Simulation summary

| formula | space group | system | functional | remark | result | measured |
|---|---|---|---|---|---|---|
| Ag₃Li | I4/mmm, tetragonal | - | PBE | - | crystallographic density D_x 8.024 g cm⁻³; mean NN distance 2.884 Å; a-axis length 4.078 Å; cell parameter along the c axis 8.227 Å; ⟨d_NN⟩ (Ag site, 12-fold coordination) 2.892 Å | - |
| Al₂GaPAs₂ | Imm2, orthorhombic | - | PBE | - | crystallographic density D_x 3.721 g cm⁻³; mean NN distance 2.418 Å; a-axis length 4.002 Å; unit-cell edge length b 12.00 Å; cell parameter along the c axis 5.659 Å; ⟨d_NN⟩ (Ga site, 4-fold coordination) 2.451 Å | - |
| AlGaN₂ | P4̄m2, tetragonal | - | PBEsol | - | crystallographic density D_x 4.743 g cm⁻³; mean NN distance 1.914 Å; a-axis length 3.141 Å; cell parameter along the c axis 8.851 Å; ⟨d_NN⟩ (N site, 4-fold coordination) 1.921 Å | - |
| TiSSe | P3̄m1, trigonal | - | r2SCAN+D3(BJ) | - | crystallographic density D_x 4.323 g cm⁻³; mean NN distance 2.481 Å; a-axis length 3.464 Å; cell parameter along the c axis 11.74 Å; ⟨d_NN⟩ (Ti site, 6-fold coordination) 2.481 Å | - |
| Al₂In₂P₃Sb | Amm2, orthorhombic | Ima2 atomic arrangement | PBEsol | - | crystallographic density D_x 4.163 g cm⁻³; mean NN distance 2.464 Å; a-axis length 4.136 Å; unit-cell edge length b 8.221 Å; cell parameter along the c axis 11.69 Å | - |
| Ba2NCl | R-3m | - | PBE | - | crystallographic density D_x 4.720 g cm⁻³; mean NN distance 2.950 Å; a-axis length 4.141 Å; cell parameter along the c axis 23.03 Å; ⟨d_NN⟩ (Ba site, 3-fold coordination) 2.815 Å | - |
| CaSe₃ | Pmm2, orthorhombic | - | PBEsol | - | crystallographic density D_x 4.533 g cm⁻³; mean NN distance 2.680 Å; a-axis length 4.523 Å; unit-cell edge length b 5.579 Å; cell parameter along the c axis 4.021 Å; d_avg (Se site to first-shell neighbours) 2.769 Å | - |
| Rh₂CuSe₄ | Fd3̄m, cubic | (001) plane strained biaxially by -1.6% | r2SCAN | - | crystallographic density D_x 7.208 g cm⁻³; mean NN distance 2.404 Å; shortest Rh nearest-neighbour distance 2.475 Å; longest center-to-vertex distance in the Rh coordination polyhedron 2.487 Å; lattice strain perpendicular to the (001) planes 1.713 % | - |
| full-Heusler SnCo₂Ti | - | uniaxial strain ε = +2% along [110] | PBEsol | - | crystallographic density D_x 8.657 g cm⁻³; mean NN distance 2.585 Å; shortest Sn nearest-neighbour distance 2.594 Å; longest center-to-vertex distance in the Sn coordination polyhedron 2.621 Å; average strain perpendicular to the loading direction -0.560 % | unstrained SnCo2Ti (AlCu2Mn type, Fm-3m): density 8.49 g/cm³ (X-ray density) |
| Mg₂Sb₂Te₅ | P3̄m1, trigonal | - | PBE+D3(BJ) | - | crystallographic density D_x 5.962 g cm⁻³; mean NN distance 2.954 Å; a-axis length 4.229 Å; cell parameter along the c axis 16.73 Å; ⟨d_NN⟩ (Mg site, 6-fold coordination) 2.947 Å | - |
| PbGe₂SiO₈ | P3m1, trigonal | - | PBEsol | - | crystallographic density D_x 3.135 g cm⁻³; mean NN distance 1.700 Å; a-axis length 5.708 Å; cell parameter along the c axis 9.544 Å; ⟨d_NN⟩ (Pb site, 4-fold coordination) 1.989 Å | - |
| ScBN₂ | C2/m, monoclinic | - | rev-vdW-DF2 | - | crystallographic density D_x 3.782 g cm⁻³; mean NN distance 1.651 Å; a-axis length 11.18 Å; unit-cell edge length b 2.696 Å; cell parameter along the c axis 5.428 Å; angle β between the conventional lattice vectors a and c 116.0 deg | - |
| cubic perovskite potassium cobalt fluoride | - | - | PBEsol | not the ground state | crystallographic density D_x 3.940 g cm⁻³; mean NN distance 2.181 Å; a-axis length 4.028 Å; ⟨d_NN⟩ (Co site, 6-fold coordination) 2.014 Å | density 3.821 g/cm³ (cubic perovskite, 298 K, X-ray density), a = 4.08 Å (perovskite, cubic perovskite cell) |
| Pt₅S₇Se₃ | P3m1, trigonal | P3m1 ordering, 30% unlike pairs | rev-vdW-DF2 | - | crystallographic density D_x 8.456 g cm⁻³; mean NN distance 2.439 Å; a-axis length 3.643 Å; cell parameter along the c axis 24.55 Å | - |
| wurtzite lithium bromide | P6₃mc, hexagonal | - | PBEsol | - | crystallographic density D_x 2.943 g cm⁻³; mean NN distance 2.514 Å; a-axis length 4.136 Å; cell parameter along the c axis 6.615 Å; minimum nearest-neighbour distance for Li 2.514 Å | LiBr (Fm-3m): density 3.464 g/cm³ (298 K, given as specific gravity) |
| NiSBr | Pmmn, orthorhombic | - | rev-vdW-DF2 | - | crystallographic density D_x 4.736 g cm⁻³; mean NN distance 2.294 Å; a-axis length 3.370 Å; unit-cell edge length b 4.725 Å; cell parameter along the c axis 7.516 Å; ⟨d_NN⟩ (Ni site, 6-fold coordination) 2.343 Å | - |
| Cd₄Se₃S | P4̄3m, cubic | (001) plane strained biaxially by +0.5% | PBE | - | crystallographic density D_x 5.156 g cm⁻³; mean NN distance 2.627 Å; shortest Se nearest-neighbour distance 2.680 Å; longest center-to-vertex distance in the Se coordination polyhedron 2.681 Å; lattice strain perpendicular to the (001) planes -0.706 % | - |
| marshite (copper(I) iodide) | - | - | PBE+D3(BJ) | - | crystallographic density D_x 5.957 g cm⁻³; mean NN distance 2.583 Å; a-axis length 5.966 Å; minimum nearest-neighbour distance for Cu 2.583 Å | density 5.65 g/cm³ (298 K), a = 6.052 Å (sphalerite, 300 K) |
| PdCo₂RuSi₈ | P4/mmm, tetragonal | - | PBE | - | crystallographic density D_x 5.366 g cm⁻³; mean NN distance 2.344 Å; a-axis length 3.801 Å; cell parameter along the c axis 11.78 Å; ⟨d_NN⟩ (Pd site, 8-fold coordination) 2.529 Å | - |
| YLiTe₂ | R3m, rhombohedral | - | PBE | - | crystallographic density D_x 3.883 g cm⁻³; mean NN distance 2.862 Å; a-axis length 4.786 Å; cell parameter along the c axis 22.71 Å; ⟨d_NN⟩ (Y site, 4-fold coordination) 2.963 Å | - |
| GaIn₂P₃ | Cm, monoclinic | P1 atomic arrangement | LDA | - | crystallographic density D_x 4.721 g cm⁻³; mean NN distance 2.412 Å; a-axis length 6.960 Å; unit-cell edge length b 12.06 Å; cell parameter along the c axis 6.971 Å; angle β between the conventional lattice vectors a and c 109.4 deg | - |
| TiHfSr₂O₆ | P4mm, tetragonal | - | PBE | - | crystallographic density D_x 6.234 g cm⁻³; a-axis length 4.042 Å; cell parameter along the c axis 8.114 Å; ⟨d_NN⟩ (Hf site, 6-fold coordination) 2.057 Å | - |
| wurtzite indium antimonide | P6₃mc, hexagonal | - | PBEsol | - | crystallographic density D_x 5.673 g cm⁻³; mean NN distance 2.820 Å; a-axis length 4.598 Å; cell parameter along the c axis 7.564 Å; ⟨d_NN⟩ (Sb site, 4-fold coordination) 2.823 Å | InSb (F-43m): density 5.78 g/cm³ (300 K); InSb (P63mc): a = 4.571, c = 7.522 Å (nanostructure, X-ray diffraction) |
| NbTiSr₂O₆ | P4/mmm, tetragonal | - | PBE | - | crystallographic density D_x 5.329 g cm⁻³; mean NN distance 2.147 Å; a-axis length 4.005 Å; cell parameter along the c axis 8.004 Å; ⟨d_NN⟩ (Ti site, 6-fold coordination) 1.998 Å | - |
| ScYAl4N6 | Cm | - | PBEsol | - | crystallographic density D_x 3.777 g cm⁻³; mean NN distance 1.935 Å; a-axis length 5.704 Å; unit-cell edge length b 9.960 Å; cell parameter along the c axis 5.043 Å; angle β between the conventional lattice vectors a and c 90.10 deg | - |
| Zn₄GeBr₄ | P4̄3m, cubic | - | PBEsol | - | crystallographic density D_x 4.568 g cm⁻³; mean NN distance 2.628 Å; a-axis length 6.194 Å; ⟨d_NN⟩ (Zn site, 5-fold coordination) 2.719 Å | - |
| Ti3Sb | Pm-3n | -2.4% uniaxial strain along [001] | PBE | - | crystallographic density D_x 6.269 g cm⁻³; mean NN distance 2.650 Å; shortest Sb nearest-neighbour distance 2.873 Å; longest center-to-vertex distance in the Sb coordination polyhedron 2.929 Å; average strain perpendicular to the loading direction 0.706 % | - |
| SbTaBi2I2 | P-6m2 | - | PBE+D3(BJ) | - | crystallographic density D_x 9.490 g cm⁻³; mean NN distance 3.074 Å; a-axis length 3.601 Å; cell parameter along the c axis 15.19 Å; ⟨d_NN⟩ (I site, 3-fold coordination) 3.161 Å | - |
| HfSiGe2 | R3m | - | PBEsol | - | crystallographic density D_x 6.000 g cm⁻³; mean NN distance 2.461 Å; a-axis length 3.971 Å; cell parameter along the c axis 21.39 Å; ⟨d_NN⟩ (Hf site, 4-fold coordination) 2.622 Å | - |
| CuPt-ordered In₂SbAs | R3m, rhombohedral | - | PBEsol | - | crystallographic density D_x 5.651 g cm⁻³; mean NN distance 2.684 Å; a-axis length 4.455 Å; cell parameter along the c axis 21.86 Å; ⟨d_NN⟩ (Sb site, 4-fold coordination) 2.784 Å | - |
| In₂CdSiO₆ | P6̄m2, hexagonal | - | r2SCAN | - | crystallographic density D_x 6.070 g cm⁻³; mean NN distance 1.937 Å; a-axis length 3.472 Å; cell parameter along the c axis 12.22 Å; ⟨d_NN⟩ (Si site, 5-fold coordination) 1.856 Å | - |
| Fe₂OTe | P2₁/m, monoclinic | - | PBE | - | crystallographic density D_x 6.060 g cm⁻³; mean NN distance 2.095 Å; a-axis length 6.142 Å; unit-cell edge length b 3.537 Å; cell parameter along the c axis 6.798 Å; angle β between the conventional lattice vectors a and c 108.7 deg | - |